| Formula | Symmetry | Functional | Remark | Result | expt. |
|---|---|---|---|---|---|
| Sr4FeO5 | Pmmn | r2SCAN+U | - | largest atomic moment 3.24 μB; magnetisation 0.00 T; lead of parallel spins over the best other order -53.7 meV per magnetic atom | - |
| CsMnIO6 | P312 | DFT-r2SCAN | - | largest atomic moment 2.49 μB; magnetisation 0.00 T; lead of parallel spins over the best other order -4 meV per magnetic atom | - |
| Cr2CCl2 | P63/mmc | r2SCAN+rVV10 | the magnetic order is undecided | largest atomic moment 2.33 μB; magnetisation 0.00 T | - |
| CuCr2VO6 | R3 | DFT-r2SCAN | - | largest atomic moment 2.42 μB; magnetisation 0.72 T; lead of parallel spins over the best other order 15.5 meV per magnetic atom | - |
| NiAs-type manganese telluride | - | DFT-r2SCAN | - | largest atomic moment 4.38 μB; magnetisation 0.00 T; lead of parallel spins over the best other order -151 meV per magnetic atom | ordered moment 5 μB (NiAs type, for Mn) |
| MnSb2O6 | P42/mnm | r2SCAN+rVV10 | - | largest atomic moment 4.06 μB; magnetisation 0.00 T; size of the spin polarisation at Fermi level 0.0 %; lead of parallel spins over the best other order -8 meV per magnetic atom | MnSb2O6 (P321): ordered moment 4.6 μB (for Mn, at 2.6 K, by neutron diffraction, on a powder); MnSb2O6 (trigonal chiral layered, P321): saturation moment per atom 0.5444 μB (powder, in a saturating field, 2.4 K, pulsed-field magnetisation) |
| TiCl2F | P42/mmc | r2SCAN+U+rVV10 | the magnetic order is undecided | largest atomic moment 0.68 μB; magnetisation 0.14 T; lead of parallel spins over the best other order 0.0 meV per magnetic atom | - |
| CoRu2O6 | P-31m | r2SCAN+U+rVV10 | - | largest atomic moment 2.45 μB; magnetisation 0.37 T; lead of parallel spins over the best other order -135 meV per magnetic atom | - |
| vanadium(III) oxyfluoride (VOF) | Pna21 | DFT-r2SCAN | - | largest atomic moment 1.52 μB; magnetisation 0.73 T; lead of parallel spins over the best other order 28 meV per magnetic atom | - |
| Mn2Fe5O12 | R3 | r2SCAN+U | - | largest atomic moment 3.93 μB; magnetisation 0.00 T; size of the spin polarisation at Fermi level 100 %; lead of parallel spins over the best other order -151 meV per magnetic atom | - |
| palladium metaarsenate (PdAs2O6) | P-31m | r2SCANh | - | largest atomic moment 1.42 μB; magnetisation 0.00 T; lead of parallel spins over the best other order -34 meV per magnetic atom | ordered moment 1.92 μB (for Pd, 5 K, neutron powder diffraction) |
| CaLaNi10H | Cmmm | DFT-r2SCAN | - | largest atomic moment 0.57 μB; magnetisation 0.28 T; size of the spin polarisation at Fermi level 55 %; lead of parallel spins over the best other order 5 meV per magnetic atom | - |
| GdPa4N5 | P4/nmm | DFT-r2SCAN | the magnetic order is undecided | largest atomic moment 6.92 μB; magnetisation 0.53 T; size of the spin polarisation at Fermi level 0.0 %; lead of parallel spins over the best other order 0.0 meV per magnetic atom | - |
| YTi6Cl16 | P2/m | r2SCAN+rVV10 | the magnetic order is undecided | largest atomic moment 1.39 μB; magnetisation 0.00 T; size of the spin polarisation at Fermi level 0.0 % | - |
| EuAuGe | Imm2 | DFT-r2SCAN | - | largest atomic moment 6.83 μB; magnetisation 1.24 T; size of the spin polarisation at Fermi level 76 %; lead of parallel spins over the best other order 16 meV per magnetic atom | - |
| CoFeF6 | P21/c | r2SCAN+U | - | largest atomic moment 4.08 μB; magnetisation 0.00 T; lead of parallel spins over the best other order -136 meV per magnetic atom | - |
| AgFeF4 | R-3 | DFT-r2SCAN | - | largest atomic moment 3.99 μB; magnetisation 0.00 T; lead of parallel spins over the best other order -124 meV per magnetic atom | - |
| Na2CuFeO4 | P-1 | r2SCAN+U | - | largest atomic moment 3.93 μB; magnetisation 0.00 T; lead of parallel spins over the best other order -7 meV per magnetic atom | - |
| MnFeGaO4 | Imma | DFT-r2SCAN | - | largest atomic moment 3.86 μB; magnetisation 0.00 T; lead of parallel spins over the best other order -317 meV per magnetic atom | MnFeGaO4 (spinel, Fd-3m): saturation moment per atom 0.0786 μB (slowly cooled) |
| Sc2TiPt5 | P4/mmm | DFT-PBE | - | largest atomic moment 0.61 μB; magnetisation 0.00 T; size of the spin polarisation at Fermi level 0.0 %; lead of parallel spins over the best other order -20 meV per magnetic atom | - |
| Cs2LiCrF6 | Fm-3m | r2SCAN+U | the magnetic order is undecided | largest atomic moment 2.43 μB; magnetisation 0.22 T; lead of parallel spins over the best other order -0.1 meV per magnetic atom | - |
| Fe2NiPd4Au | P4/mmm | DFT-r2SCAN | the magnetic order is undecided | largest atomic moment 3.51 μB; magnetisation 0.93 T; size of the spin polarisation at Fermi level 58 %; lead of parallel spins over the best other order 1 meV per magnetic atom | - |
| CaNi2Pt3 | P6/mmm | DFT-r2SCAN | - | largest atomic moment 0.50 μB; magnetisation 0.00 T; size of the spin polarisation at Fermi level 0.0 %; lead of parallel spins over the best other order -13.2 meV per magnetic atom | - |
| La3IrO7 | Cmcm | r2SCAN+rVV10 | - | largest atomic moment 0.81 μB; magnetisation 0.00 T; lead of parallel spins over the best other order -17 meV per magnetic atom | - |